First-principles data

When Pt5Cd2AlSi7 [C2/c] is calculated with r2SCAN, the shear modulus is 35 GPa and the E-modulus is 96 GPa.

We ran r2SCAN on NdMnTi2O6 [P42/nmc, No. 137] and found that its shear modulus is 95 GPa and its E-modulus is 247 GPa.

We ran r2SCAN+rVV10 on WTe [P63/m, No. 176] and found that its shear modulus is 13 GPa and its E-modulus is 34 GPa.

Experiment gives Mn2AlB2 (Cmmm) a shear modulus of 102 GPa (with 9 to 12 vol% of impurity phases, at 300 K, by resonant ultrasound spectroscopy, on a polycrystal) and a Young's modulus of 243 GPa (with 9 to 12 vol% of impurity phases, at 300 K, by resonant ultrasound spectroscopy, on a polycrystal). We ran r2SCAN on MAB phase Mn2AlB2 [Cmmm] and found that its shear modulus is 140 GPa and its E-modulus is 313 GPa.

When Rb2BaMo2O8 [R-3m] is calculated with r2SCAN+rVV10, the shear modulus is 17 GPa and the E-modulus is 46 GPa.

When NbNi6Al [P4/mmm] is calculated with r2SCAN, the shear modulus is 109 GPa and the E-modulus is 280 GPa.

We ran r2SCAN+rVV10 on Hf2O3Te [P21/c] and found that its shear modulus is 48 GPa and its E-modulus is 116 GPa.

When Pd2AlGe [P21, No. 4] is calculated with r2SCAN, the shear modulus is 45 GPa and the E-modulus is 123 GPa.

We ran PBEsol on Hf7N [P63/mmc, No. 194] and found that its shear modulus is 63 GPa and its E-modulus is 162 GPa.

When SrLaPt6P2 [P4mm] is calculated with r2SCAN, the shear modulus is 55 GPa and the E-modulus is 149 GPa.

When CsSm2AgSe4 [Cmcm] is calculated with r2SCAN, the shear modulus is 23 GPa and the E-modulus is 58 GPa.

When GdAgMg8Hg22Te32 [Cm, No. 8] is calculated with r2SCAN+rVV10, the shear modulus is 12 GPa and the E-modulus is 33 GPa.

When AgS2 [Pnnm] is calculated with r2SCAN+rVV10, the shear modulus is 20 GPa and the E-modulus is 54 GPa.

We ran r2SCAN on Hf2V2O9 [Cmce, No. 64] and found that its shear modulus is 54 GPa and its E-modulus is 144 GPa.

When Ni3InSnS2 [R-3m] is calculated with r2SCAN, the shear modulus is 42 GPa and the E-modulus is 109 GPa.

When Zn2Ga2S5 [P1, No. 1] is calculated with r2SCAN, the shear modulus is 30 GPa and the E-modulus is 76 GPa.

We ran r2SCAN on Mo5Al22 [Fdd2, No. 43] and found that its shear modulus is 98 GPa and its E-modulus is 236 GPa.

When Ta4O5 [Cmmm, No. 65] is calculated with r2SCAN, the shear modulus is 132 GPa and the E-modulus is 337 GPa.

When V3O7 [Cc, No. 9] is calculated with r2SCAN+rVV10, the shear modulus is 77 GPa and the E-modulus is 196 GPa.

We ran r2SCAN on NbAu2 [I4/mmm, No. 139] and found that its shear modulus is 49 GPa and its E-modulus is 133 GPa.

When PdGe7V16O48 [P-1, No. 2] is calculated with r2SCAN+U, the shear modulus is 89 GPa and the E-modulus is 230 GPa.

When As2Te [P-3m1, No. 164] is calculated with r2SCAN+rVV10, the shear modulus is 27 GPa and the E-modulus is 67 GPa.

When NdNi4Si [Cmmm, No. 65] is calculated with r2SCAN, the shear modulus is 68 GPa and the E-modulus is 178 GPa.

When Zr26N27 [Fm-3m, No. 225] is calculated with r2SCAN, the shear modulus is 160 GPa and the E-modulus is 397 GPa.

We ran r2SCAN on ThCo3Si2 [P6/mmm] and found that its shear modulus is 82 GPa and its E-modulus is 212 GPa.

When Ni3AuN [Pm-3m, No. 221] is calculated with PBEsol, the shear modulus is 69 GPa and the E-modulus is 189 GPa.

When Pd2Cu10AgAu11 [P4mm, No. 99] is calculated with r2SCAN, the shear modulus is 36 GPa and the E-modulus is 101 GPa.

Experiment gives SmAlO3 (Pnma) a shear modulus of 123 GPa (perovskite, isotropic aggregate value). When orthorhombic SmAlO3 is calculated with r2SCAN, the shear modulus is 125 GPa and the E-modulus is 309 GPa.

When Hf3Si2N6 [R-3m, No. 166] is calculated with r2SCAN, the shear modulus is 101 GPa and the E-modulus is 236 GPa.

When Mg3In2Sn3As8 [P-42m, No. 111] is calculated with r2SCAN+rVV10, the shear modulus is 23 GPa and the E-modulus is 61 GPa.

We ran r2SCAN+rVV10 on NaZn3GaTeSe4 [P212121, No. 19] and found that its shear modulus is 26 GPa and its E-modulus is 66 GPa.

We ran r2SCAN on SmCoGe2 [Cmcm, No. 63] and found that its shear modulus is 53 GPa and its E-modulus is 135 GPa.